First-principles data

[r2SCAN+D4] PtTe5 (P-3m1): D_calc = 7.95 g/cm3, DOS at the Fermi level = 0.195 per eV per atom
[r2SCAN] hexagonal Ti₃CaN₄ (P6₃/mmc, hexagonal): enthalpy of formation = -1.77 eV per atom
[r2SCAN+rVV10] monoclinic V₂PtSe₆ (C2/m, monoclinic): enthalpy of formation = -0.63 eV per atom
[r2SCAN] Li2Pt3P (P4132): net magnetization = 0.00 μ_B/atom
[phonons alone in r2SCAN, at 300 K] trigonal Al₂Zr₄C₅ (P3̄m1, trigonal), spin-orbit: if heavy: electron-phonon resistivity ρe-ph at T = 300 K = 75.38 μΩ·cm, electron mean free path λ at 300 K (r2SCAN, with any SOC correction) = 3.5 nm
[G0W0@r2SCAN] Pt2ZnGa2 (P-3m1): hot-electron lifetime at 2 eV (G0W0) = 16.8 fs, inelastic mean free path (IMFP) of 2 eV electrons from G₀W₀ = 14.0 nm, inelastic mean free path (IMFP) of 5 eV electrons from G₀W₀ = 3.2 nm, inelastic lifetime τ of 2 eV holes in the G0W0 approximation = 11.1 fs, hole λ_inel (2 eV, G₀W₀) = 3.9 nm
[r2SCAN, of the electrons alone, at long wavelengths] monoclinic SnPb₃Ge₄Te₈ (Cm, monoclinic): linear birefringence = 0.252, refractive index = 5.717
[Boltzmann equation in PET-OMat, on a structure that the potential relaxed and DFT didn't] CaV2O5 (Pmmn), temperature: 300: proportion of lattice thermal conductivity due to interband phonon tunnelling at 300 K (Boltzmann transport, machine-learned interatomic potential) = 7.74 %, relative contribution of four-phonon processes to the scattering of heat-carrying modes at 300 K, from the Boltzmann transport equation with a machine-learned potential = 10.7 %, MLIP-BTE mean free path Λ50 at 50% thermal conductivity accumulation at 300 K = 6.7 nm, lattice contribution to the a-axis thermal conductivity at 300 K (MLFF + BTE) = 4.09 W/(m K), b-axis lattice thermal conductivity at 300 K (machine-learned interatomic potential, phonon BTE) = 4.97 W/(m K), c-axis lattice thermal conductivity at 300 K from the Boltzmann transport equation with a machine-learned potential = 2.63 W/(m K)
[Boltzmann equation in PET-OMat, on a structure that the potential relaxed and DFT didn't] CsCuF3 (I4/mcm), temperature: 300 (remark: without scattering by spins): b-axis lattice thermal conductivity at 300 K (machine-learned interatomic potential, phonon BTE) = 0.88 W/(m K), c-axis lattice thermal conductivity at 300 K from the Boltzmann transport equation with a machine-learned potential = 2.80 W/(m K)
[HSE06] rhombohedral BiLuO₃ (R3̄, rhombohedral): calculated direct gap Eg^dir = 3.91 eV, calculated SOC-corrected band gap = 3.67 eV, D_calc = 9.52 g/cm3, energy relative to competing phases = 77 meV atom⁻¹
[r2SCAN+rVV10] cubic PbLa₃ (Pm3̄m, cubic): D_calc = 8.07 g/cm3, cohesive energy Ec = 4.45 eV per atom, DOS at the Fermi level = 1.216 per eV per atom
[HSE06] rhombohedral IrBO₃ (R3̄c, rhombohedral), temperature: 300: κph at 300 K along the most thermally conductive direction, from the BTE at the HSE06 level = 87.91 W/(m K), κL,avg (300 K, isotopically pure, BTE, HSE06) = 85.84 W/(m K), four-phonon scattering rate normalized to the total rate for heat-carrying phonons at 300 K (BTE at the HSE06 level) = 2.6 %, mean free path above which phonons carry half of the heat at 300 K (Boltzmann transport, HSE06) = 195.4 nm, lattice thermal conductivity along the a axis at 300 K from the Boltzmann transport equation with HSE06 = 87.91 W/(m K), HSE06 phonon thermal conductivity in the b direction at 300 K from Boltzmann transport theory = 87.91 W/(m K)
[r2SCAN] monoclinic Ni₈MgCa₃O₁₆ (Pm, monoclinic): maximum local magnetic moment = 1.23 μ_B, saturation magnetic polarisation Js = 0.35 T, Fermi-level spin polarization magnitude = 100 %, energetic preference for ferromagnetism over the lowest-lying alternative ordering = 14 meV per magnetic atom
[Boltzmann transport with scattering in proportion to the density of states (r2SCAN's bands fitted to HSE06's, with spin-orbit coupling)] orthorhombic BaS₂ (Cmce, orthorhombic), temperature: 600, bands: hse06, doping: 21: thermoelectric power for 10²¹ electrons/cm³ at 600 K assuming a relaxation time inversely proportional to the density of states = -209 μV K⁻¹, thermopower at 600 K for hole doping of 10²¹ cm⁻³ in the DOS scattering model = 108 μV K⁻¹
[r2SCAN] Sr6MgNiAg4 (Amm2): D_calc = 4.52 g/cm3, energy relative to competing phases = 63 meV atom⁻¹, cohesive energy Ec = 2.54 eV per atom, DOS at the Fermi level = 0.63 per eV per atom
[r2SCAN] monoclinic GaAgSi₂As₄ (Pc, monoclinic): enthalpy of formation = -0.14 eV per atom
[Ziman's formula (on r2SCAN's electron-phonon coupling, with PBEsol's spin-orbit correction)] orthorhombic BeHf₂Si (Amm2, orthorhombic), spin-orbit: if heavy: phonon-limited temperature coefficient of resistivity α (300 K) = 0.382 % per K
[HSE06] CaFe2O4-type Y₂SrO₄: calculated direct gap Eg^dir = 5.31 eV; vs experimental value: band gap = 6.1 eV (vacuum-ultraviolet reflectance)
[r2SCAN] NaHg3 (P6/mmm), no spin: D_calc = 10.48 g/cm3, cohesive energy Ec = 0.82 eV per atom, DOS at the Fermi level = 0.43 per eV per atom
[HSE06] rhombohedral MgGaBO₆C (R3, rhombohedral): calculated energy band gap = 5.80 eV
[r2SCAN] tetragonal SnGa₂ZnN₄ (P4̄2m, tetragonal): G = 90 GPa, Young's modulus of elasticity = 230 GPa
[r2SCAN+rVV10] orthorhombic TiCu₂Se₃ (C222, orthorhombic): calculated energy band gap = 0.79 eV
[r2SCAN] Ti2N2F (I4/mmm): incompressibility = 223 GPa
[HSE06] Na2ZnSn5 (I-42d): calculated energy band gap = 0.74 eV
[r2SCAN, Reuss's bound at 300 K] monoclinic Sn₃Zn₂O₈ (C2/m, monoclinic): BR (300 K, r2SCAN) = 123.2 GPa
[r2SCAN] monoclinic RhRuZrY₄N(110) slab (C2, monoclinic): specific surface energy = 1.31 J m⁻²
[r2SCAN] orthorhombic AuAg₂Na₃S₃ (Cmcm, orthorhombic): D_calc = 3.84 g/cm3, energy relative to competing phases = 40 meV atom⁻¹, cohesive energy Ec = 3.09 eV per atom
[r2SCAN] orthorhombic BiYCs₂ (Cmcm, orthorhombic) (remark: the magnetic order is undecided): net magnetization = 0.11 μ_B/atom
[r2SCAN+rVV10] tetragonal SnIn₂₂ZnO₃₂(100) slab (P4̄2m, tetragonal): specific surface energy = 0.79 J m⁻²
[r2SCAN+rVV10] orthorhombic SnRh₂Ni₂Sc₄Te₃ (Cmm2, orthorhombic): D_calc = 7.09 g/cm3, energy relative to competing phases = 37 meV atom⁻¹, cohesive energy Ec = 5.10 eV per atom
[r2SCAN] orthorhombic MoZrN₂(011) slab (Pnma, orthorhombic): electron work function = 2.68 eV
[r2SCAN] rhombohedral SnNa₂S₂F₂ (R3̄m, rhombohedral): G = 12 GPa, Young's modulus of elasticity = 32 GPa